## ordered In₂.₅Ga₀.₅AlN₃Sb in Pm, #6
rSCAN results
computed band gap: 0.00 eV

## Ga₂CO in P3m1, #156, 2.5 GPa
GGA-PBE results
change in volume: -1.881 %

## ordered Ga₀.₇₅Al₀.₂₅As₀.₇₅P₀.₂₅ in Amm2, #38
GGA-PBEsol results
hole mass (harmonic mean over directions): 0.146 m_e

## ordered SrZr₀.₅Ti₀.₅O₃ in I4/m, #87, uniaxially strained by +1% along [001], zero transverse strain
r²SCAN results
remark: without LO-TO splitting
highest zone-center phonon frequency: 806 cm⁻¹

## TaAs in I41md, +1% biaxial strain in the (001) plane
MACE-MPA-0 (machine-learned potential) results
remark: without LO-TO splitting
highest zone-center phonon frequency: 249 cm⁻¹
experiment: TaAs (I41md): highest zone-centre phonon = 261 cm⁻¹ (at room temperature, by polarised Raman scattering, on a single crystal)

## CrMoO5 in P4/n
PBE+U results
lattice constant a: 6.904 Å
lattice constant c: 3.738 Å

## InB2N2P in Amm2
rVV10 results
mean electron effective mass: 0.39 electron masses

## ordered Sc₀.₅In₀.₂₅Al₀.₂₅N in P4/mmm, #123
PET-OMAD-S (machine-learned potential) results
shear modulus (Hill average): 129.9 GPa
Young's modulus (Hill average): 318.5 GPa
elastic constant C11: 409.0 GPa
elastic constant C12: 81.68 GPa
elastic constant C13: 116.6 GPa
elastic constant C33: 304.7 GPa

## ordered Cd₀.₂Zn₀.₈S₀.₆Se₀.₄ in R3m, #160
r²SCAN+rVV10 results
hole mass (harmonic mean over directions): 0.413 m_e

## ordered Sn₀.₅Ge₀.₅O₂ in Cmmm, #65, ε_[001] = +1.5%, uniaxial
GGA-PBEsol results
lattice constant a: 6.415 Å
lattice constant b: 6.535 Å
lattice constant c: 3.099 Å
density: 6.527 g/cm³
mean distance to the nearest neighbour: 1.934 Å
shortest distance from Sn to its first shell of neighbours: 2.039 Å

## GeO, nanosheet
GGA-PBEsol results
mean distance to the nearest neighbour: 2.071 Å
height between the outermost atoms: 2.113 Å
lattice constant a: 3.564 Å
mean distance from the Ge site to its 4 nearest neighbours: 2.071 Å

## Sb₂O₃ in Fdd2, #43, at the lattice parameters of Au₂O₃
GLLB-SC results
hole mass (harmonic mean over directions): 0.415 m_e